Q: What does PBEsol give for Sn2Zn2Sr3 (Immm)?
A: The average volume per atom is 30 Å3/atom.

Q: What does HSE06 give for MoB3 (molybdenum triboride) (R-3m)?
A: The DOS within ~0.2 eV of EF is 0.088 states/eV per atom.

Q: What does r2SCAN+D3(BJ) give for CCl3F3Si (C2/m) (at 6 GPa)?
A: The average volume per atom is 16 Å3/atom.
Experiment gives CCl3F3Si (C2/m) at ambient pressure a volume of 21.24 Å³/atom (diffraction).

Task: estimate the LDA result for Zn2Cu4MnMg (P4/mmm).
Answer: magnetic moment 0.0 μB/atom